Computed values

## Ag$_2$BiAsSe$_4$ (space group Imma, orthorhombic), at 3 gigapascals
DFT-r2SCAN results
average volume per atom: 22.3 Å^3/atom

## D019 Fe$_3$Ge, uniaxial [0001] strain of +1.2%
DFT-PBEsol results
average volume per atom: 11.7 Å^3/atom
experiment: unstrained Fe3Ge (P63/mmc): volume = 12.21 Å³/atom (diffraction)

## C12H10N2Te2 (space group P1), at 4.5 GPa
PET-OMAD-S+D3(BJ) (machine-learned potential) results
average volume per atom: 9.1 Å^3/atom

## SrCaNi4F12 (space group C2/m), +1% biaxial strain in the (001) plane
DFT-r2SCAN results
average volume per atom: 13.4 Å^3/atom

## alpha-alane, at 5 gigapascals
DFT-r2SCAN results
average volume per atom: 7.4 Å^3/atom
experiment: AlH3 (Pnnm) at ambient pressure: volume = 9.52 Å³/atom (293 K, diffraction)

## V$_3$Fe$_4$ (space group I4/mmm, tetragonal), biaxially strained by +1% in the (001) plane
DFT-PBEsol results
remark: doubtful
average volume per atom: 11.7 Å^3/atom

## titanium dioxide(B) (space group C2/m, monoclinic), uniaxial [100] strain of +1%
DFT-PBEsol results
average volume per atom: 11.9 Å^3/atom
experiment: unstrained TiO2 (P42/mnm): volume = 10.40 Å³/atom (diffraction)

## Sc3FeGa3Ge2 (space group P-62m)
SevenNet-l3i5 (machine-learned potential) results
average volume per atom: 17.1 Å^3/atom

## AgAl$_2$S$_4$ (space group P-42m, tetragonal)
AM05 results
average volume per atom: 21.6 Å^3/atom

## AgAuZnSiSe4 (space group I-4)
WC results
average volume per atom: 23.6 Å^3/atom

## Cd3Zn4Te7 (space group Cm)
SevenNet-l3i5 (machine-learned potential) results
average volume per atom: 32.4 Å^3/atom

## rutile niobium dioxide
DFT-r2SCAN results
average volume per atom: 11.8 Å^3/atom
experiment: NbO2 (I41/a): volume = 11.72 Å³/atom (diffraction)

## Si$_6$H$_{14}$O$_5$ (space group C2, monoclinic), at 3 gigapascals
HSE06+D3 results
average volume per atom: 10.3 Å^3/atom

## FeIrMnGa (space group F-43m, cubic)
SevenNet-0 (machine-learned potential) results
average volume per atom: 13.3 Å^3/atom

## NbIrSi (space group Pnma, orthorhombic)
DFT-PBEsol results
average volume per atom: 14.6 Å^3/atom
experiment: volume = 14.76 Å³/atom (diffraction)

## B2 NiTi (space group Pm-3m), at 4 GPa
DFT-PBEsol results
average volume per atom: 12.8 Å^3/atom
experiment: NiTi (P21/m) at ambient pressure: volume = 13.68 Å³/atom (diffraction)

## CrCo$_2$PdN (space group P4/mmm, tetragonal), uniaxial [001] strain of +2.4%
PET-OMat-S (machine-learned potential) results
average volume per atom: 11.2 Å^3/atom

## GaAlBAs$_3$ (space group Cm, monoclinic)
DFT-r2SCAN results
average volume per atom: 19.5 Å^3/atom

## Ca$_3$TaO$_6$ (space group C2/m, monoclinic), biaxially strained by +1.5% in the (100) plane
MACE-MPA-0 (machine-learned potential) results
average volume per atom: 14.3 Å^3/atom

## MgHg$_3$STe$_3$ (space group R3m, rhombohedral)
DFT-r2SCAN results
average volume per atom: 32.7 Å^3/atom

## C$_6$H$_{12}$Cl$_2$HgN$_4$O$_3$ (space group P-1, triclinic)
rVV10 results
average volume per atom: 10.5 Å^3/atom
experiment: volume = 10.76 Å³/atom (294 K, diffraction)

## VWGe$_4$ (space group C2/m, monoclinic), biaxially strained by -2.4% in the (100) plane
vdW-DF2 results
average volume per atom: 16.3 Å^3/atom

## Cd2Hg4S3Se3 (space group P3m1)
DFT-PBEsol results
average volume per atom: 27.0 Å^3/atom

## tin(II) telluride (space group Pnma, orthorhombic), biaxially strained by +2.4% in the (100) plane
r2SCAN+rVV10 results
average volume per atom: 33.7 Å^3/atom
experiment: unstrained SnTe (Fm-3m): volume = 31.11 Å³/atom (diffraction)